Calculated properties

- Bi7O5F11 (C2): LDA V/N 14.1 Å^3/atom [expt.: volume = 14.85 Å³/atom (293 K, diffraction)]